Q: What does DFT (PBEsol) give for CrLiSSe (No. 8)?
A: The volume is 16.2 Å³/atom.

Task: estimate the DFT (PBE) result for TiSi2O6 (No. 21).
Answer: lattice constant a 5.179 Å, lattice constant b 9.493 Å, lattice constant c 5.855 Å, density 2.308 g/cm³, mean distance to the nearest neighbour 1.650 Å and shortest distance from Ti to its first shell of neighbours 1.814 Å

Q: What does DFT (LDA) give for PbGe3 (No. 156)?
A: The density of states within about 0.2 eV of the Fermi level is 0.105 states/eV per atom, the shear modulus (Hill average) is 34.13 GPa, the Young's modulus (Hill average) is 85.38 GPa, the elastic constant C11 is 105.2 GPa, the elastic constant C12 is 35.83 GPa and the elastic constant C13 is 27.99 GPa.

Q: What does PBE+D3 give for ordered In0.5Ga0.5S (No. 160)?
A: The volume is 24.1 Å³/atom.

Task: estimate the PBE+D3(BJ) result for ordered Si1.5Ge0.5C (No. 25) (remark: doubtful: it includes the strain energy of another functional's geometry).
Answer: formation energy 0.18 eV/atom

Q: What does DFT (PBEsol) give for SnPbO3 (No. 99)?
A: The volume is 13.7 Å³/atom.
Measurements on SnPbO3 (Fd-3m) find a volume of 15.39 Å³/atom (diffraction).

Q: What does DFT (PBEsol) give for AlTlMg2Cl8 (No. 65) (at 1.5 GPa)?
A: The longest distance from Cl to its first shell of neighbours is 2.490 Å and the change in volume is -9.649 %.

Q: What does PBE+D3(BJ) give for ordered Cd0.5Zn0.5Cl2 (No. 12) (+4.5% shear strain between [010] and [001])?
A: The mean distance to the nearest neighbour is 2.491 Å, the shortest distance from Cd to its first shell of neighbours is 2.590 Å and the longest distance from Cd to its first shell of neighbours is 2.665 Å.